Simulation summary

1. Ba2La2MgTi3O12 [R-3m]: r²SCAN net spin moment 0.00 μB/atom
2. vanadyl selenite [P21/c]: HSE06 (remark: the magnetic order is undecided) highest magnetic moment on any atom 0.69 μ_B, μ0M 0.00 T
3. Li3Ni4Sn2 [P-3m1]: r²SCAN ΔHf -0.19 eV per atom
4. WSi15N32 [R-3]: r²SCAN calculated band gap 0.73 eV
5. SrNiGe2 [Cmcm]: r²SCAN ΔHf -0.55 eV per atom
6. (111) CdAsP surface [Pna21]: r²SCAN (remark: may be polar) surface energy σ 0.60 J/m^2
7. Ba8Sr8ZrTi15O48 [I4mm]: r2SCANh net spin moment 0.00 μB/atom
8. (20-1) Cu2Ga2TeS3 surface [C2]: band alignment (HSE06, as a correction to r2SCAN+rVV10) height of the HSE06 conduction band edge above the water reduction level at pH 7 0.10 eV, depth of the valence band edge below the water oxidation level at pH 7 with the HSE06 hybrid functional 0.49 eV, min(HER margin, OER margin) at pH = 7 (HSE06, most stable surface) 0.10 eV
9. (001) BaCaAlF7 surface [P2/c]: r²SCAN surface energy σ 0.38 J/m^2
10. Al2SnO4 [Ama2], interstitial Zn: the study of a defect in DD-RSH-CAM (with r2SCAN's lattice and size correction) DD-RSH-CAM donor transition level below the conduction band minimum 1.87 eV, defect acceptor level above the VBM (DD-RSH-CAM) 4.27 eV, DD-RSH-CAM energy separation between the deepest defect level and the nearer of the VBM and CBM 1.87 eV
11. FeNbO4 [C2/m]: r2SCAN+rVV10 incompressibility 181 GPa
12. KHoTe2 [R-3m]: r2SCAN+rVV10 shear modulus 21 GPa, elastic modulus 52 GPa
13. Sb(BF4)F4 [Cmcm]: r²SCAN electronic contribution to the dielectric constant from r2SCAN 1.99
14. La3YO6 [Ia-3]: a search for surface states (r2SCAN) calculated energy depth to which empty surface states extend into the bandgap 0.07 eV, calculated intrusion of filled surface bands into the bulk gap 0.32 eV, calculated portion of the bandgap spanned by surface states 0.39 eV
15. tellurite (tellurium dioxide): HSE06 calculated band gap 3.34 eV [observed: optical gap 3.7 eV (optical absorption)]
16. (10-10) Sr3AsP2 surface [P-62m]: the study of adsorption in HSE06+D4 (starting from r2SCAN's structures) HSE06-D4 Ead of O -0.50 eV, HSE06-D4 Ead of S -1.79 eV, ΔE_O* − ΔE_S* at the HSE06-D4 level 1.288 eV